DFT results

Crystal  Space group  Case  Method  Remark  Result  experiment
CsKSn2O3  C2  -  RS-DDH  -  calculated E_gap 2.73 eV  -
Ta2MoGa  P4/mmm  -  DFT-PBEsol  -  lowest optical-branch frequency at the BZ center (negative for an imaginary mode) 109.4 cm⁻¹; ρ_ab (phonon-limited, 300 K) 24.26 uOhm cm; c-axis electron-phonon resistivity at 300 K 36.78 uOhm cm; λ 0.512; average distance an electron travels between collisions at 300 K 4.393 nm  -
CaAgMgSi2  I-4m2  in the unit cell of CaAgZnSi2  DFT-HSE06  -  calculated E_gap 0.00 eV  -
ordered In0.5Ga0.5S  Pmn21  -  DFT-HSE06  -  calculated E_gap 2.14 eV  -
BiSbS2O6F2  Pm  -  DFT (LDA)  -  volume 16.3 A^3/atom  -
Hg5SSeTe3  R3m  -  DFT-r2SCAN  without LO-TO splitting  highest phonon wavenumber at q = 0 (without LO–TO splitting) 240 cm⁻¹  -
TmBi2O4I  P4/mmm  -  DFT-HSE06  -  volume 18.2 A^3/atom  volume 18.01 Å³/atom (diffraction)
LaTiPt2Ge2  P-3m1  -  DFT-HSE06  -  volume 19.0 A^3/atom  -
SrCaBeP2  Cmc21  -  r2SCAN+D3(BJ)  doubtful: it includes the strain energy of another functional's geometry  E_f -1.11 eV atom⁻¹  -
Ba3Br2Cl4  Amm2  -  optB88-vdW  -  E_f -2.79 eV atom⁻¹  -
Co3PtNi2  P3m1  -  DFT-PBEsol  -  bulk modulus K 239 GPa  -
Ag2HgSnSTe3  Cm  at 6 gigapascals  DFT-PBEsol  -  calculated lowest direct band-gap energy E_dir 0.294 eV  -
Hg2MoWO8  C2  -  CHGNet 0.3.0 (machine-learned potential)  -  volume 14.6 A^3/atom  -
TaWSe3Te  P3m1  (0001) in-plane biaxial strain of +3%, no out-of-plane cell relaxation  rev-vdW-DF2  -  DOS near E_F (about ±0.2 eV) 0.502 states/eV per atom  -
Ti2FeAl3  R-3m  -  MVS  -  DOS near E_F (about ±0.4 eV) 0.651 states/eV per atom; spin polarisation near the Fermi level -20.52 %; maximum site-projected spin moment 2.571 μ_B  -
RuPt2Au  P4/mmm  -  PET-OMAD-S (machine-learned potential)  without LO-TO splitting  highest phonon wavenumber at q = 0 (without LO–TO splitting) 225 cm⁻¹  -